Simulation summary

Formula	Symmetry	System	Method	Remark	Result	observed
orthorhombic Ba2CaPt3O6	Fmmm	-	a hybrid's calculation of manganese's light (HSE06 ΔSCF on r²SCAN+U's structure, scaled to measurement)	-	Mn²⁺ emission energy 1.869 eV	-
BiGa3(NO2)4(NO3)16	I-4	(110) surface	r²SCAN+rVV10	may be polar	surface energy per unit area 0.34 J/m^2	-
tetragonal AgCuHgSiSe4	I-4	Ga atom occupying a Si lattice site	the study of a defect (r²SCAN, against HSE06's band edges)	-	defect formation energy at mid-gap under the most favorable growth conditions 0.56 eV	-
cubic LaPd3O4	Pm-3n	-	DFT-r2SCAN	-	volume 12.9 Å^3/atom	-
triclinic Ba2Ti11O24	P1	-	DFT-HSE06	-	computed electronic band gap 4.40 eV	-
Zn2GaO2N	Cmc21	-	HSE06 with spin-orbit coupling	-	HSE06 spin-splitting energy ΔE at the CBM 0.000 meV; coefficient of the k-linear term in the conduction-band-edge spin splitting calculated with HSE06 0.00 eV Å; Rashba-like share of the spin pattern at the bottom of the conduction band (HSE06 hybrid functional) 0.00 %; ΔE_valley (VBM, HSE06) 0.000 meV; HSE06 lowest direct band gap minus fundamental band gap, both including spin–orbit coupling 0.00 eV	-
hexagonal Ca2Ni6P3	P-62m	-	DFT-r2SCAN	-	elongation of the equilibrium crystal shape 1.7; flatness of the equilibrium crystal shape 1; largest {hkl} Wulff area fraction 60 %; Wulff-averaged surface energy 1.12 J/m^2; formation energy ΔE_f for a 5 nm crystallite -0.568 eV atom⁻¹; degree of sphericity of the equilibrium crystal habit 0.91	-
tetragonal PbLa2O2	I4/mmm	-	r²SCAN+rVV10	-	net spin moment 0.00 μB/atom	-
rhombohedral Mg4HgS5	R3m	-	DFT-HSE06	-	E_form -1.30 eV atom⁻¹	-
HgCd3O4	Pmn21	neutral O vacancy, O-rich	DFT-r2SCAN	-	E_f 1.80 eV	-
Cu2GaBSe4	I-4	-	DFT-r2SCAN	-	density 5.63 g cm⁻³; energy above the lowest-energy combination of other phases 36 meV/atom; atomization energy per atom 3.74 eV atom⁻¹	-
Ba7YCu16O16	I-42m	-	r²SCANh	-	density 6.02 g cm⁻³; energy above the lowest-energy combination of other phases 80 meV/atom	-
tetragonal SrRh2As2	I4/mmm	-	DFT-r2SCAN	-	compression modulus 85 GPa	-
hexagonal VFeSi	P-62m	-	DFT-r2SCAN	-	net spin moment 0.00 μB/atom	-
NdCuS2	P21/c	(102) surface	HSE06, as a correction to r²SCAN+rVV10	about 0.8 eV more on a face of like energy; 4f levels left out	HSE06-calculated ionization energy (IE) 5.15 eV; hybrid-functional (HSE06) electron affinity at the most stable facet 3.10 eV	-
trigonal NiAuIn2 (10-10) surface	P-3m1	non-spin-polarized	RPBE	-	surface energy per unit area 0.54 J/m^2	-
TiNb2C3	P-3m1	-	DFT-r2SCAN	-	computed electronic band gap 0.00 eV	-
monoclinic RuIn15Sb8P8	C2	-	r²SCAN+rVV10	-	volume 29.1 Å^3/atom	-
tetragonal Sc2CoIn (110) surface	P4/mmm	-	DFT-r2SCAN	on (110), O next to Sc, H to Co	dissociation barrier of adsorbed H2O (r2SCAN) 0.20 eV; transition-state energy E_TS for dissociative adsorption of H2O (r²SCAN) -0.664 eV	-
apatite-type Ba5V3O12F	-	-	r²SCAN+rVV10	-	volume 17.4 Å^3/atom	-
BiScSe	P4/nmm	-	r²SCAN+rVV10	-	density 7.31 g cm⁻³; energy above the lowest-energy combination of other phases 111 meV/atom; atomization energy per atom 4.34 eV atom⁻¹; density of states at the Fermi level 0.46 per eV per atom	-
cubic ZnBe3Se4	P-43m	Li atom occupying a Be lattice site	the study of a defect (r²SCAN, against HSE06's band edges)	-	formation energy of the dopant with the Fermi level at midgap -0.31 eV	-
Mg31InGe16	I-43m	-	B3LYP	-	computed electronic band gap 0.00 eV	-
antipovite (Cu5O2(PO4)2)	-	-	r²SCAN+U	-	computed electronic band gap 1.97 eV	-
trigonal Nb2W3Mo4 (11-20) surface	P-3m1	-	DFT-r2SCAN	-	surface energy per unit area 3.11 J/m^2	-
tetragonal LaNi2As2	I4/mmm	-	DFT-r2SCAN	-	density 7.79 g cm⁻³; energy above the lowest-energy combination of other phases 41 meV/atom; atomization energy per atom 4.68 eV atom⁻¹; density of states at the Fermi level 0.49 per eV per atom	-
Hf8SbTe7Se32	C2/m	-	DFT (LDA)	-	density 6.93 g cm⁻³; energy above the lowest-energy combination of other phases 63 meV/atom; density of states at the Fermi level 0.17 per eV per atom	-
beta-SnS	Cmcm	-	r²SCAN+rVV10	-	density 5.25 g cm⁻³; energy above the lowest-energy combination of other phases 23 meV/atom; atomization energy per atom 3.77 eV atom⁻¹	SnS (Pnma): cohesive energy 682 kJ/mol (heats of formation); SnS (orthorhombic, Pnma): density 5.2 g/cm³
tetragonal Zr3Te2	I4/mmm	-	r²SCAN+rVV10	-	net spin moment 0.00 μB/atom	-
BaGaBi2	Cmcm	-	DFT-r2SCAN	-	net spin moment 0.00 μB/atom	-
trigonal scandium tellurate	P321	-	DFT-HSE06	-	computed electronic band gap 4.98 eV	-
cubic HfTaV4 (311) surface	F-43m	-	the study of adsorption in BEEF-vdW (on RPBE's structures)	-	BEEF-vdW ensemble standard deviation of the CO adsorption energy 0.28 eV	-